DFT results

With r2SCAN, we obtain for the V_Al⁰ defect in Zr₃CuAl₃Ge₂ in No. 189 (27-atom supercell) a N(E) within ~0.4 eV of E_F of 0.475 states/eV per atom.
With PET-OMat-S (machine-learned potential), we obtain for a neutral Ga vacancy (6-fold site) in MnFe6Ga6 in Immm (26-atom cell, from the pure elements) a defect formation enthalpy ΔH_f of 1.60 eV.
Calculations on Cl substituting for Se (site 1 of 5) in Hf2Pt3Se5Te5 in Cm (1 in 10) with r2SCAN+D3(BJ) yield a substitution energy of 0.06 eV.
Calculations on a (001)-oriented film of LaIrGe₂ (ca. 9 Å thick, outermost iridium exchanged for nickel) with BEEF-vdW yield a theoretical bandgap of 0.00 eV.
With r2SCAN, we obtain for the CsAcTe₂(11-20) surface in No. 166 (7.2 Å thick film) a theoretical bandgap of 1.63 eV.
With PBEsol, we obtain for the V_Hg⁰ defect (site 2 of 2) in Cd₂HgS₃ in No. 8 (36-atom simulation cell, with respect to the elemental phases) a defect formation enthalpy ΔH_f of 2.92 eV.
With PBEsol, we obtain for the Sr₂ZnNAs(100) surface in No. 11 (6.5 Å thick film) an ionization energy of 2.22 eV.
With r2SCAN-L, we obtain for the (110) surface of HfIrCuAl in F-43m (4.4 Å film) an electron work function of 3.97 eV.
Calculations on the Si_Al defect (site 3 of 4) in Ca₃YAl₈ in No. 156 (substituted fraction x = 1/24) with TASK yield a N(E) within ~0.4 eV of E_F of 0.436 states/eV per atom.
Calculations on the Ga_Nb defect in Nb₂O₅ in No. 2 (substituted fraction x = 1/8) with r2SCANh yield a theoretical E_LUMO − E_HOMO of 0.175 eV, a total spin moment per cell of 2 Bohr magnetons and a largest single-site spin moment (m_max) of 1.001 Bohr magnetons.
Calculations on Ta₅NbIn₂ in No. 139 with HSE06 yield a theoretical bandgap of 0.00 eV.
Calculations on Cu₂HgSiTe₄ in No. 31 with r2SCAN yield an electron effective mass of 0.07 m0.
With r2SCAN, we obtain for In₂BPAs₂ in No. 44 a lattice parameter a of 3.850 Å, a lattice parameter b of 3.898 Å and a lattice parameter c of 17.66 Å.
With r2SCAN, we obtain for the TaNbC(11-20) surface in No. 156 (6.2 Å thick film) a specific surface energy of 3.52 J/m^2.
With r2SCAN, we obtain for MnFeCoNi in No. 119 a N(E) within ~0.4 eV of E_F of 0.958 states/eV per atom, a spin polarization P close to the Fermi level of -42.29 % and a largest single-site spin moment (m_max) of 3.272 Bohr magnetons.
Calculations on Rh₄Co in No. 12 with optB88-vdW yield a N(E) within ~0.4 eV of E_F of 1.364 states/eV per atom, a spin polarization P close to the Fermi level of -6.26 % and a largest single-site spin moment (m_max) of 1.588 Bohr magnetons.
Calculations on YPt₂In in No. 11 with PET-MAD-S 1.6 (machine-learned potential) yield a Voigt–Reuss–Hill shear modulus of 36.45 GPa, a modulus of elasticity (Hill average) of 98.80 GPa, a Poisson's ratio (Hill) of 0.355, a polycrystalline P-wave velocity of 3.648 km/s, a transverse wave speed c_T in a polycrystalline solid of 1.729 km/s and a Debye temperature from elastic constants of 212.6 K.
With PBEsol, we obtain for a neutral Nb-on-Ti antisite in TiNb5Al2C4 in P-3m1 (48-atom cell, from the pure elements) a defect formation enthalpy ΔH_f of 0.50 eV.
With r2SCAN, we obtain for Sn substituting for Mg in Mg2C3 in C2/m (1 in 24) a substitution energy of 3.58 eV.
With r2SCAN, we obtain for Na₄H₄ClF₇ in No. 8 a mixing energy relative to NaHF₂ and NaHCl₂ in the Pnnm structure of 21.64 meV/atom.
Calculations on Y₃AlN in No. 63 with HSE12+SOC yield a N(E) within ~0.4 eV of E_F of 0.462 states/eV per atom.
With HSE06, we obtain for the orthorhombic-I ZrO₂(010) surface (5.0 Å thick film) a theoretical direct band gap of 5.299 eV. Experimentally, bulk ZrO2 (monoclinic, P21/c) has a smallest direct gap of 5.3 eV (electron energy loss spectroscopy).
Calculations on the V_As⁰ defect (site 3 of 3) in InAl₄P₂As₃ in No. 8 (30-atom supercell) with HSE06 (remark: doubtful: a missing or small moment may come from starting with too little spin, or none) yield a theoretical largest spacing between adjacent energy levels near the Fermi level of 1.425 eV, a theoretical E_LUMO − E_HOMO of 0.000 eV, a total spin moment per cell of 0.000 Bohr magnetons and a largest single-site spin moment (m_max) of 0.000 Bohr magnetons.
Calculations on Ag substituting for Cu (site 1 of 2) in Sr2Cu3O5 in Cmmm (1 in 12) with r2SCAN yield a lattice parameter a of 3.929 Å, a lattice parameter b of 19.64 Å, a lattice parameter c of 3.456 Å, an average distance from the impurity site to the 4 nearest atoms of 2.148 Å and a per-atom volume change ΔV/V_0 of 1.409 %.
Calculations on TiVO₄ in No. 20 with SevenNet-0 (machine-learned potential) yield a lowest zone-center optical phonon frequency (negative if imaginary) of -76.63 1/cm.
Calculations on the Cu_Au defect in ZrAu₂Ga in No. 225 (substituted fraction x = 1/16) with HSE06 yield a substitution energy of 0.38 eV.
With optB88-vdW, we obtain for the Pd₃Au₄(010) surface in No. 71 (9.8 Å thick film) a N(E) within ~0.2 eV of E_F of 0.701 states/eV per atom.
With HSE06, we obtain for the Ca_Ba defect in BaAg₂Sb₂ in No. 67 (substituted fraction x = 1/6) a substitution energy of 0.96 eV.
With EAM (force field), we obtain for PtNi₃Cu₂Al₄ in No. 156 a K_0 of 91 GPa.
Calculations on the Nbᵢ⁰ defect in Ta₂Nb₃C₄ in No. 12 (27-atom simulation cell, with respect to the elemental phases) with r2SCAN yield a defect formation enthalpy ΔH_f of 7.24 eV.
Calculations on K2FeGeTe4 in I-42m with sX-LDA (remark: doubtful: the run may have ended in a false, metastable or unconverged electronic or spin state) yield a largest single-site spin moment (m_max) of 4.101 Bohr magnetons.
Calculations on GaScAlN₂P in No. 8 with r2SCAN yield a crystal density of 3.688 g/cm3, an average nearest-neighbor distance of 2.011 Å, a lattice parameter a of 18.31 Å, a lattice parameter b of 3.546 Å, a lattice parameter c of 5.567 Å and a β angle of the conventional unit cell of 91.60 degrees.